Calculated properties

In experiments on NaMnF3 (Pnma), the volume is 12.76 Å³/atom (diffraction). When perovskite NaMnF3 is calculated with r²SCAN, the V/N is 12 Å3/atom.

When monoclinic MoOCl2 [C2/m, No. 12] is calculated with PBEsol, the total magnetic moment per atom is 0.0 μ_B/atom.

Experiment gives HoAu2 (I4/mmm) a = 3.676, c = 8.934 Å (CaC2 type). When tetragonal HoAu2 [I4/mmm, No. 139] is calculated with revTPSS, the unit cell dimension a is 3.658 Å and the lattice parameter c is 8.939 Å.

When NbCo3 [P63mc] (on the r2SCAN structure) is calculated with RPA, the cohesive energy is 4.98 eV atom⁻¹.

Experimentally, W (Im-3m) has a longitudinal speed of sound of 5.319 km/s, a transverse speed of sound of 2887 m/s (293 K, annealed) and a Debye temperature of 400 K (bcc). When body-centered cubic W is calculated with MS2, the longitudinal sound speed cl is 5.30 km s⁻¹, the vT is 2.88 km s⁻¹ and the Debye temperature θD is 383 K.

Measurements on CoF2 (P42/mnm) find a formation enthalpy of -671.5 kJ/mol (tetragonal, 298 K). We ran PET-OMATPES (a learned potential that was trained on r2SCAN), at its own relaxed structure and not DFT's on tetragonal CoF2 [P4_2/mnm, No. 136] and found that its ΔEf is -2.2 eV atom⁻¹.

When AgGaTe2 (I-42d) is measured, a = 6.301, c = 11.96 Å (chalcopyrite, 298 K). We ran PBE0 on chalcopyrite AgGaTe2 and found that its unit cell dimension a is 6.375 Å and its lattice parameter c is 12.128 Å.

In the lab, Ba2SiO4 (Pnma) shows a volume of 15.84 Å³/atom (diffraction). When orthorhombic Ba2SiO4 is calculated with HSE06, the V/N is 16 Å3/atom.

In the lab, TiFe (Pm-3m) shows a Debye temperature of 529 K (CsCl type, Mossbauer lattice temperature from 78-295 K slope, bare Fe atom mass assumed, 57Fe Mossbauer recoil-free fraction). When TiFe [Pm-3m] is calculated with rVV10, the longitudinal sound speed cl is 7.06 km s⁻¹, the vT is 3.90 km s⁻¹ and the Debye temperature θD is 546 K.

In experiments on Eu2ZnGe2OS6 (P-421m), the band gap is 2.35 eV (powder, diffuse reflectance). We ran HSEsol on tetragonal Eu2ZnGe2OS6 [P-42_1m, No. 113] and found that its calculated band gap Eg is 1.9 eV.

Measurements on Ga2Se3 (phase not stated) find a formation enthalpy of -406 kJ/mol, or -0.841 eV/atom (298 K, emf cell). We ran AM05 on monoclinic Ga2Se3 and found that its ΔEf is -0.6 eV atom⁻¹.

Experiment gives TaB2 (P6/mmm) a formation enthalpy of -189 kJ/mol (at 298 K, by fluorine bomb calorimetry). We ran HSE06, corrected for spin-orbit coupling on AlB2-type TaB2 [P6/mmm] and found that its ΔEf is -0.7 eV atom⁻¹.

Experimentally, YRh2 (Fd-3m) has a formation enthalpy of -196.2 kJ/mol (powder, direct synthesis calorimetry at 1473 K). When C15 YRh2 is calculated with PET-OMATPES (a learned potential that was trained on r2SCAN), at its own relaxed structure and not DFT's, the ΔEf is -0.8 eV atom⁻¹.

We ran LDA on rhombohedral Cr2O3 [R-3c, No. 167] (remark: the highest polar mode's) and found that its TO phonon wavenumber at the Brillouin zone centre is 669 cm-1.

Experiment gives CsCu2I3 (Cmcm) a = 10.548, b = 13.172, c = 6.097 Å (diffraction, on the paper's own axes). When orthorhombic CsCu2I3 [Cmcm, No. 63] is calculated with optB88-vdW, the unit cell dimension a is 9.999 Å, the unit-cell parameter b is 13.168 Å and the lattice parameter c is 6.351 Å.

When MgCr2O4 (Cmcm) is measured, a = 2.851, b = 9.489, c = 9.679 Å (powder, X-ray diffraction, on the paper's own axes). When MgCr2O4 [Cmcm] is calculated with HSEsol, the unit cell dimension a is 2.820 Å, the unit-cell parameter b is 9.399 Å and the lattice parameter c is 9.575 Å.